Computed values

compound  symmetry  case  functional  remark  enthalpy of formation [eV/atom]  lab value
B2 ZrRu  Pm-3m  -  DFT-r2SCAN  -  -0.7  formation enthalpy -137 kJ/mol, or -0.712 eV/atom (calorimetry)
Mg2ZnCdW4O16  No. 5  -  DFT-PBEsol  -  -2.2  -
Sn3ZnO4  P-1  -  DFT-r2SCAN  -  -1.3  -
andalusite (Al2SiO5)  -  -  DFT-r2SCAN  -  -3.3  formation enthalpy -2592 kJ/mol (298 K, NIST-JANAF thermochemical tables)
Mg2Cd4Te5S  No. 8  -  PET-MAD-S 1.6 (machine-learned potential)  -  -0.8  -
Heusler MnNi2Sb  Fm-3m  -  MACE-MPA-0 (machine-learned potential)  -  -0.1  -
BiInSb2Te6  Cm  sheet, 1 layer  PBE+D3(BJ)  -  -0.1  -
hexagonal BaVSe3  P63/mmc  -  r2SCAN+rVV10  doubtful: it includes the strain energy of another functional's geometry  -1.5  -
ZnSiCS  No. 160  -  DFT (LDA)  doubtful: it includes the strain energy of another functional's geometry  -0.2  -
HfMoWTiO8  No. 6  -  SCAN  doubtful: it includes the strain energy of another functional's geometry  -2.8  -
CaMg2Bi2  No. 164  -  DFT-PBE  doubtful: it includes the strain energy of another functional's geometry  -0.5  -
Sb2STe2  No. 160  -  PBE+D3  doubtful: it includes the strain energy of another functional's geometry  -0.2  -
AlIn3Ga4Sb8  Cm  -  revPBE  doubtful: it includes the strain energy of another functional's geometry  -0.1  -
EuGe2-type CaSi2  -  -  DFT-PBEsol  doubtful: it includes the strain energy of another functional's geometry  -0.4  CaSi2 (C12, R-3m): formation enthalpy -151 kJ/mol (298 K)
NbAs2  C2/m  -  DFT (LDA)  doubtful: it includes the strain energy of another functional's geometry  -0.6  -
Pb2Ge2SSe2Te  -  sheet  SevenNet-l3i5 (machine-learned potential)  -  -0.3  -
AlInGa4As6  C222  -  PBE+D3  -  -0.3  -
θ-Al2O3  C2/m  -  DFT-PBEsol  -  -3.1  Al2O3 (corundum, R-3c): formation enthalpy -1675.7 kJ/mol (single crystal, 298.15 K, combustion calorimetry)
PbSn4  No. 119  -  DFT-PBEsol  -  0.1  -
BeGeAs2  No. 160  -  DFT (LDA)  -  -0.1  -
Mg2ZnSi2GeP6  No. 8  -  TPSS  doubtful: it includes the strain energy of another functional's geometry  -0.2  -
alarsite (AlAsO4)  -  -  DFT-r2SCAN  doubtful: it includes the strain energy of another functional's geometry  -2.2  formation enthalpy -2.4721 eV/atom (298.15 K)
ordered Ge1.5Si1.5N4  No. 9  -  MACE-MPA-0+D3(BJ) (machine-learned potential)  -  -0.7  -
ZrMoS4  No. 187  -  DFT-r2SCAN  doubtful: it includes the strain energy of another functional's geometry  -1.2  -
SnGe2Si21  Cm  -  DFT-PBEsol  -  0.0  -
Zn3P2  Ia-3  -  DFT-r2SCAN  -  -0.2  Zn3P2 (P42/nmc): formation enthalpy -0.32969 eV/atom (298 K)
B2AsN  Cm  -  PET-MAD-S 1.6 (machine-learned potential)  -  -0.1  -
YInN2  No. 123  -  PET-OMat-S (machine-learned potential)  -  -0.7  -
KCrSb2S7  No. 5  -  DFT-PBEsol  -  -0.3  -
Mg3ZnSSeTe2  No. 6  -  PET-OMat-S (machine-learned potential)  -  -0.9  -
In6Te2Se3S  No. 8  nanosheet, 1-layer slab  PBE+D3(BJ)  -  -0.4  -
EuMnO2  R-3m  -  DFT-PBE  not the ground state  -2.0  -